{"formula": "rock-salt PbTe", "sg": "Fm-3m", "case": "Ta substituting for Pb, 1 in 16", "lab value": "undoped PbTe (Fm-3m): band gap = 0.32 eV (direct)", "xc": "DFT-r2SCAN", "remark": "doubtful", "calculated width of the largest electronic gap close to EF [eV]": 0.926}
{"formula": "Cs2RbInI4 (cesium rubidium indium iodide)", "sg": "P2/m", "xc": "DFT-HSE06", "calculated width of the largest electronic gap close to EF [eV]": 3.654, "calculated energy gap between occupied and unoccupied states [eV]": 3.654}
{"formula": "ordered Zr0.75Ti0.25O2", "sg": "P-43m", "case": "point defect Bi_Ti, 1 in 4", "xc": "DFT-HSE06", "calculated width of the largest electronic gap close to EF [eV]": 2.022, "calculated energy gap between occupied and unoccupied states [eV]": 1.330, "net magnetic moment of the simulation cell (spin only) [Bohr magnetons]": 1, "largest local spin magnetic moment μ_spin [Bohr magnetons]": 0.169}
{"formula": "2H-WTe2", "sg": "P63/mmc", "lab value": "WTe2 (1T'): band gap = 0.06 eV (monolayer, film, epitaxial, approximate, spin-orbit gap, STS and ARPES)", "xc": "DFT-HSE06", "calculated width of the largest electronic gap close to EF [eV]": 1.243, "calculated energy gap between occupied and unoccupied states [eV]": 1.243}
{"formula": "CdI2-type HfS2", "case": "point defect Te_Hf, 1 in 9", "lab value": "undoped HfS2 (CdI2-type layered hexagonal, P-3m1): band gap = 2.01 eV (single crystal, 300 K, optical absorption)", "xc": "rVV10", "calculated width of the largest electronic gap close to EF [eV]": 1.155, "calculated energy gap between occupied and unoccupied states [eV]": 1.155}
{"formula": "β′-MoO3", "sg": "P21/c", "case": "Lu substituting for Mo (site 1 of 2), 1 in 8", "lab value": "undoped MoO3 (orthorhombic alpha-MoO3, Pnma): band gap = 3.2 eV", "xc": "DFT (LDA)", "calculated width of the largest electronic gap close to EF [eV]": 1.148, "calculated energy gap between occupied and unoccupied states [eV]": 0.198}
{"formula": "Sr7H12Cl2", "sg": "P-6", "xc": "mBJ", "calculated width of the largest electronic gap close to EF [eV]": 5.391, "calculated energy gap between occupied and unoccupied states [eV]": 5.391}
{"formula": "In4NP3", "sg": "Pmm2", "xc": "DFT-HSE06", "calculated width of the largest electronic gap close to EF [eV]": 0.224, "calculated energy gap between occupied and unoccupied states [eV]": 0.224}
{"formula": "rock-salt MgSe", "case": "point defect Sb_Mg, 1 in 27", "lab value": "undoped MgSe (zincblende, F-43m): band gap = 4.0 eV", "xc": "BEEF-vdW", "calculated width of the largest electronic gap close to EF [eV]": 2.188, "calculated energy gap between occupied and unoccupied states [eV]": 0.000}
{"formula": "Ba3MoO6 (barium molybdenum oxide)", "sg": "R-3", "xc": "mTASK", "calculated width of the largest electronic gap close to EF [eV]": 3.440, "calculated energy gap between occupied and unoccupied states [eV]": 3.440}
{"formula": "As2SSe2", "sg": "R-3m", "case": "point defect As_S⁰, 35-atom cell", "lab value": "undoped As2SSe2 (amorphous): optical gap = 1.62 eV (298 K, glass; edge at 15% transmission, 0.178 cm thick (absorption about 8 cm-1), optical transmission)", "xc": "HSE06+D3(BJ)", "remark": "doubtful: the cells may differ in a second way, such as a distortion that only some of them made, so their differences needn't come from the stated change", "calculated width of the largest electronic gap close to EF [eV]": 0.960}
{"formula": "TlBiSSe", "sg": "R3m", "case": "point defect Pb_Tl, 1 in 7", "lab value": "undoped TlBiSSe (trigonal layered, hexagonal setting, S/Se disordered, R-3m): band gap = 0.03 eV (2 K, infrared magneto-transmission)", "xc": "DFT-r2SCAN", "calculated width of the largest electronic gap close to EF [eV]": 0.644, "calculated energy gap between occupied and unoccupied states [eV]": 0.000}
{"formula": "InGa3Al2N6 (indium gallium aluminum nitride)", "sg": "P3m1", "xc": "DFT-PBEsol", "calculated width of the largest electronic gap close to EF [eV]": 0.970, "calculated energy gap between occupied and unoccupied states [eV]": 0.970}
{"formula": "ordered In0.375Ga0.625As", "sg": "Fmm2", "case": "point defect Sn_As (next to 4 Ga), 1 in 16", "xc": "DFT-HSE06", "calculated width of the largest electronic gap close to EF [eV]": 0.282, "calculated energy gap between occupied and unoccupied states [eV]": 0.000}
{"formula": "AgAlS2 (silver aluminum sulfide)", "sg": "P3m1", "case": "point defect Te_S (4-fold site), 12.5% Te", "lab value": "undoped AgAlS2 (I-42d): band gap = 3.13 eV (single crystal, room-temperature gap)", "xc": "HSE12", "calculated width of the largest electronic gap close to EF [eV]": 2.313, "calculated energy gap between occupied and unoccupied states [eV]": 2.313}
{"formula": "breyite (CaSiO3)", "case": "point defect Sr_Ca (site 1 of 3), 1 in 6", "xc": "DFT-HSE06", "calculated width of the largest electronic gap close to EF [eV]": 6.411, "calculated energy gap between occupied and unoccupied states [eV]": 6.411}